Simulation summary

[DFT (PBE)] rhombohedral GeTe, +0.75% (0001) biaxial strain: computed smallest direct gap = 0.525 eV
[hybrid DFT (HSE06)] SiO2 [P6222], +3% uniaxial strain along [1-100]: computed band gap = 7.26 eV; vs experiment: unstrained SiO2 (α-quartz, P3121): band gap 8.9 eV
[PET-OMat-S (machine-learned potential)] tetragonal TiTaC₂ [No. 123]: bulk modulus = 281 GPa
[rSCAN] cubic YC₆ [No. 221]: volume = 9.3 Å³/atom
[SevenNet-l3i5+D3(BJ) (machine-learned potential)] orthorhombic MgSnO₂ [No. 74], +1.5% uniaxial deformation along [010]: volume = 16.8 Å³/atom
[DFT (r2SCAN)] Nb4As3P [P1], P1 order with 50% unlike pairs: volume = 17.2 Å³/atom
[PET-OMAD-S+D3(BJ) (machine-learned potential)] trigonal SbI₃ [No. 162]: elastic constant C44 = 8.26 GPa, Poisson's ratio (Hill average) = 0.293
[hybrid DFT (HSE06)] trigonal GeSi₅ [No. 164]: computed band gap = 0.94 eV
[PET-OMAD-S (machine-learned potential)] A15 Nb₃Si, at 2 GPa: volume = 16.0 Å³/atom; vs experiment: Nb3Si (Pm-3m) at ambient pressure: volume 18.79 Å³/atom (diffraction)
[rev-vdW-DF2] monoclinic Pt₂SSeTe₂ [No. 6], +2% (001) biaxial strain: density of states within about 0.2 eV of the Fermi level = 0.321 states/eV per atom, energy relative to the unstrained cell = 5.210 meV/atom, mean in-plane stress, positive in tension = 2.050 GPa
[hybrid DFT (HSE06)] zinc-blende ZnTe, -1% (111) biaxial strain: computed band gap = 1.87 eV; vs experiment: unstrained ZnTe (F-43m): band gap 2.39 eV (2 K)
[DFT (PBE)] face-centered cubic Au: density = 18.23 g/cm³, lattice constant a = 4.155 Å; vs experiment: density 19.3 g/cm³ (pure), a = 4.078 Å (fcc, 298 K)
[DFT (LDA)] orthorhombic NiSi [No. 59]: density of states within about 0.2 eV of the Fermi level = 0.272 states/eV per atom, mean Fermi velocity = 5.793 10⁵ m/s
[DFT (PBE)] PbCdTe2 [P4/mmm]: mean Fermi velocity = 5.449 10⁵ m/s
[SevenNet-l3i5 (machine-learned potential)] α-Bi, at 1.5 GPa (remark: without LO-TO splitting): highest zone-center phonon frequency = 104 cm-1; vs experiment: Bi (rhombohedral (A7), R-3m) at ambient pressure: highest zone-centre phonon 98 cm⁻¹ (Raman)
[DFT (PBEsol)] tausonite (SrTiO₃), +0.8% uniaxial deformation along [110]: energy relative to the unstrained cell = 0.646 meV/atom, uniaxial stress, positive in tension = 2.296 GPa
[DFT (PBE)] hexagonal Sc₂Ni₂N₃Cl₃ [No. 187] (remark: doubtful): density of states within about 0.2 eV of the Fermi level = 0.323 states/eV per atom, spin polarisation near the Fermi level = 0.54 %, largest spin moment on one atom = 1.058 μB
[PET-OMat-S (machine-learned potential)] trigonal GaAlN₂ [No. 156], -1.5% (0001) biaxial strain: energy relative to the unstrained cell = 6.956 meV/atom, mean in-plane stress, positive in tension = -6.827 GPa
[DFT (r2SCAN)] HfPtZr₂Te₈, two-dimensional (2D) nanosheet: density of states within about 0.2 eV of the Fermi level = 0.248 states/eV per atom
[PET-OMat-S (machine-learned potential)] cubic MgNi₂Zn [No. 225], keeping the MgNi₂Sn lattice: elastic constant C11 = 53.50 GPa, elastic constant C12 = 57.91 GPa, elastic constant C44 = 47.91 GPa
[DFT (r2SCAN)] tetragonal TaO₂ [No. 141]: density = 9.995 g/cm³, mean distance to the nearest neighbour = 2.009 Å, lattice constant a = 4.017 Å, lattice constant c = 8.769 Å, mean distance from the Ta site to its 6 nearest neighbours = 2.056 Å; vs experiment: TaO2 (tetragonal, P42/mnm): density 10 g/cm³ (298 K)
[DFT (PBE)] Ba2TiPbO6 [Amm2]: computed band gap = 0.58 eV
[DFT (PBE)] hexagonal Ti₂NCl [No. 187], keeping the Ti₂NBr lattice: density of states within about 0.2 eV of the Fermi level = 0.710 states/eV per atom, mean Fermi velocity = 2.225 10⁵ m/s
[WC] CoCu2Al [R-3m]: net magnetic moment = 0.41 μB/atom